1. wurtzite BeO, +1% equibiaxial strain in (10-10): MS-B86bl calculated smallest direct gap 7.735 eV [observed: unstrained BeO (wurtzite, P63mc): band gap 10.6 eV]
2. Ba4MgSe5 (space group No. 166): GGA-PBEsol calculated smallest direct gap 2.109 eV
3. RbSiH2 (space group No. 5): HSE06 hybrid DFT calculated band gap 2.91 eV
4. InGa2PAs2 (space group No. 119): r2SCAN meta-GGA lattice constant a 4.046 Å, lattice constant c 17.35 Å, density 5.089 g/cm³, mean distance to the nearest neighbour 2.457 Å
5. Ag3CuAl2 (space group P3m1): GGA-PBEsol lattice constant a 2.850 Å, lattice constant c 13.30 Å, density 7.828 g/cm³, mean distance to the nearest neighbour 2.717 Å
6. Ti3Ni (space group No. 223): PBEsol+DMFT largest lasting moment of a d shell in the paramagnet 0.244 μB, largest instantaneous moment of a d shell 1.663 μB, mass enhancement of the quasiparticles 1.257
7. Sc2InBN4 (space group Pm): WC volume 12.3 Å³ per atom
8. TiGeSi2O8 (space group No. 71), -0.8% equibiaxial strain in (001): r2SCAN+D3(BJ) (remark: without LO-TO splitting) highest zone-center phonon frequency 930 cm⁻¹
9. MgSnBr6 (space group R-3), -3% biaxial strain in the (0001) plane: GGA-PBEsol volume 27.0 Å³ per atom
10. EuMg2Au (space group No. 63): HSE06 hybrid DFT formation energy -0.49 eV per atom
11. CaMoN2 (space group No. 194): GGA-PBEsol formation energy -1.09 eV per atom
12. NiAl5 (space group C2/m): optB86b-vdW density of states within about 0.2 eV of the Fermi level 0.390 states/eV per atom
13. Ca4ClF7 (space group Pm): r2SCAN meta-GGA volume 15.3 Å³ per atom
14. Mo2CuB2 (space group No. 71): DFT-LDA (remark: doubtful: it includes the strain energy of another functional's geometry) formation energy -0.32 eV per atom
15. Al2CO (space group No. 115), +3% equibiaxial strain in (001): MACE-MPA-0 (machine-learned potential) volume 11.6 Å³ per atom
16. Sn4Si3C (space group No. 156), +2.25% biaxial (0001) strain at constant perpendicular cell length: HSE06 hybrid DFT density of states within about 0.2 eV of the Fermi level 0.075 states/eV per atom, energy relative to the unstrained cell 12.61 meV/atom, mean in-plane stress, positive in tension 3.526 GPa